Calculated properties

HSE06 predicts that the (110) facet of WAl (Fd3̄m, no. 227) (8.8-Å-thick slab) has a work function of 4.8 eV.
HSE06 gives the (100) facet of PtSiS (Pca2₁, no. 29) (11.5-Å-thick slab) (remark: doubtful: the k-points may have missed a band edge, or a crossing of bands) an electron affinity (EA) of 4.7 eV.
PBEsol gives a Hf_Ta center in gadolinium tantalate (P2/c, no. 13) (with 12.5% hafnium) an a of 5.157 angstrom, a b-axis length of 5.465 angstrom, a lattice parameter c of 5.338 angstrom, a ⟨d⟩ from the doped site to its 6 NNs of 2.095 angstrom and a change in cell volume per atom of 0.188 %.
r2SCAN predicts that NbRu₆Al₅ (C2/m, no. 12) has a DOS near E_F (about ±0.4 eV) of 0.621 states/eV per atom.
MACE-MPA-0 (machine-learned potential) gives CsRbAg₆S₄ (C2/m, no. 12) a Debye temperature Θ_D from the average sound velocity of 116.0 K.
PET-OMat-S (machine-learned potential) gives a B_Ge center in GeCu₂O₄ (C2/c, no. 15) (sublattice concentration 1/4) a substitution energy of -0.1 eV.
r2SCAN predicts that the (110) facet of Mn₃FeNi₂ (P4/mmm, no. 123) (4.0-Å-thick slab) has a DOS near E_F (about ±0.2 eV) of 0.559 states/eV per atom, a spin polarization near the Fermi level of -34.19 % and a largest atomic spin magnetic moment of 3.963 μ_B.
HSE06 predicts that the (100) facet of YRu₂Ge₂ (I4/mmm, no. 139) (4.2-Å-thick slab) (remark: doubtful: it includes the strain energy of another functional's geometry) has a surface energy per unit area of 2.1 J/m2.
r²SCAN+SOC gives the (10-11) surface of Ir3Cu2 (R-3m) (6.9 Å film) a DOS near E_F (about ±0.2 eV) of 1.011 states/eV per atom.
HSE06 predicts that the (010) facet of Cd₂ZnSe₃ (Imm2, no. 44) (6.3-Å-thick slab) has a calculated minimum direct energy gap of 2.347 eV. Measurements on bulk Cd2ZnSe3 (alloy, P63mc) find a band gap of 1.99 eV (295 K, photoluminescence).
PBEsol gives the (101) facet of Ti₅Mn₄Fe (P4/mmm, no. 123) (11.5-Å-thick slab) a DOS near E_F (about ±0.2 eV) of 0.955 states/eV per atom, a spin polarization near the Fermi level of -18.39 % and a largest atomic spin magnetic moment of 3.354 μ_B.
r2SCAN gives Pt substituting for Si in stannite Cu2HgSiTe4 (I-42m) (1 in 5) a substitution energy of 0.5 eV.
HSE12 predicts that the (112̄0) facet of In₃Al₂N₂P₃ (R3m, no. 160) (5.7-Å-thick slab) has an ionization energy of 5.9 eV.
r2SCAN gives a (110) slab of BaSrIn (thickness ≈ 14 Å, Na substituted for the outermost Ba) a DOS near E_F (about ±0.2 eV) of 1.307 states/eV per atom.
AM05 gives Sn₂GeTeSe₃ (Cm, no. 8) a DOS near E_F (about ±0.4 eV) of 0.353 states/eV per atom.
r²SCAN+D3(BJ) predicts that copper indium diselenide (C2, no. 5) has an incompressibility of 29 GPa. When CuInSe2 (I-42d) is measured, the bulk modulus is 72 GPa (X-ray diffraction in a diamond anvil cell).
SCAN predicts that the (112̄0) facet of Zn₂STe (R3m, no. 160) (4.0-Å-thick slab) has a calculated band gap E_g of 3.0 eV. As measured, bulk ZnS0.5Te0.5 (alloy) has a band gap of 2.36 eV.
HSE06 gives potassium manganese chloride (P2₁/m, no. 11) (remark: not the ground state) a total magnetic moment per atom of 1.0 μB per atom.
PBEsol gives the (110) facet of WRu₃CoSi₅ (P4mm, no. 99) (8.2-Å-thick slab) a DOS near E_F (about ±0.2 eV) of 0.552 states/eV per atom.
HSE06 predicts that the (112̄0) facet of BaCaAu₂As₂ (P3̄m1, no. 164) (8.9-Å-thick slab) has an electron affinity (EA) of 3.1 eV.
HSE06 gives SrLa5Ag6 (Cmmm) a calculated band gap E_g of 0.0 eV.
r2SCAN predicts that CaZn₂P₂ (P3̄m1, no. 164) has an a of 4.012 angstrom, a lattice parameter c of 6.819 angstrom, a calculated density of 4.066 g/cm^3, a nearest-neighbor distance averaged over all atoms of 2.524 angstrom and a shortest nearest-neighbor distance of 2.421 angstrom. When it is measured, a = 4.038, c = 6.836 Å (CaAl2Si2 type, X-ray diffraction).
HSE06 gives the (110) surface of MnSn4Te5 (I4) (13.8 Å film) (remark: not the ground state) a largest atomic spin magnetic moment of 4.504 μ_B.
r2SCAN gives a (100) film of CsRbCaCl4 (about 8 Å thick, with Ba for the outermost Ca) an electron affinity (EA) of 1.2 eV.